First-principles data

With r²SCANh, we obtain for KNb₃O₈ (Cmcm, orthorhombic) (remark: without LO-TO splitting) a highest zone-center phonon of 1013 cm⁻¹. With r²SCAN-L, we obtain for B1 KF (remark: without LO-TO splitting) a highest zone-center phonon of 192 cm⁻¹. Experimentally, it has a highest zone-centre phonon of 185.8 cm⁻¹. With optB88-vdW, we obtain for CsCl-type CsBr (remark: without LO-TO splitting) a highest zone-center phonon of 76 cm⁻¹. In the lab, it shows a highest zone-centre phonon of 76.39 cm⁻¹ (measured phonon dispersion). With r²SCAN+D4, we obtain for Bi2Mo2O9 (P21/c) (remark: without LO-TO splitting) a highest zone-center phonon of 923 cm⁻¹.